Calculated properties

* Co5MnTi6 (Immm): r²SCAN bulk modulus K 161 GPa
* Ga12Ho4Ni (Im-3m): r²SCAN bulk modulus K 88 GPa
* FeGaMn4 (C2/m): r²SCAN bulk modulus K 99 GPa
* CrS6ScY2 (P21/c): r²SCAN bulk modulus K 86 GPa
* Al8Cu4Zr (I4/mmm): r²SCAN bulk modulus K 125 GPa
* Ca2P2Pd5 (P4/mmm): r²SCAN bulk modulus K 119 GPa
* AsGeRh2Sr (I4mm): r²SCAN bulk modulus K 77 GPa
* CoSn2Y2 (C2/m): r²SCAN bulk modulus K 77 GPa
* BPrS3 (Pna21): r²SCAN bulk modulus K 59 GPa
* Y9Al3O2 (P-3m1): r²SCAN bulk modulus K 72 GPa
* MgZr2Rh2 (P4/mbm): r²SCAN bulk modulus K 136 GPa
* MgO15V6 (P1): r²SCAN+U bulk modulus K 92 GPa
* InSc2Ti (Cmcm): r²SCAN bulk modulus K 74 GPa
* GePdSe4 (P2/m): r²SCAN+rVV10 bulk modulus K 36 GPa
* holmium orthocobaltite (HoCoO3) (Pnma): r²SCAN+U bulk modulus K 227 GPa
* BSe (R-3m): r²SCAN+rVV10 bulk modulus K 51 GPa
* ScZrB24 (R-3m): r²SCAN bulk modulus K 232 GPa
* BFeSi (C2/m): r²SCAN bulk modulus K 213 GPa
* SrCu2ZnGa (Imm2): r²SCAN bulk modulus K 67 GPa
* yttrium orthoscandate (YScO3) (P63/mmc): r²SCAN bulk modulus K 165 GPa
* AsBaBi (P21/m): r²SCAN+rVV10 bulk modulus K 35 GPa
* Ca2O8Te3 (C2/c): r²SCAN bulk modulus K 28 GPa
* MgNdSi2 (I41/amd): r²SCAN bulk modulus K 78 GPa
* B2IrLaRu (I-4m2): r²SCAN bulk modulus K 134 GPa
* Sb3Sr4 (I-43d): r²SCAN+rVV10 bulk modulus K 36 GPa
* MnRuSe2 (P-4m2): r²SCAN+rVV10 bulk modulus K 37 GPa
* Ga5LaRh (P4/mmm): r²SCAN bulk modulus K 86 GPa
* Ga5SrZn2 (Immm): r²SCAN bulk modulus K 60 GPa
* AlHfZn (Imma): r²SCAN bulk modulus K 126 GPa
* Hf4InGaN2 (P-6m2): r²SCAN bulk modulus K 164 GPa
* lanthanum orthoniobate (LaNbO4) (I41/amd): r²SCAN bulk modulus K 115 GPa [expt.: LaNbO4 (C2/c): bulk modulus 111 GPa (high-pressure study to 3.3 GPa)]
* rubidium iron diphosphate (RbFeP2O7) (P21/c): r²SCAN+U bulk modulus K 60 GPa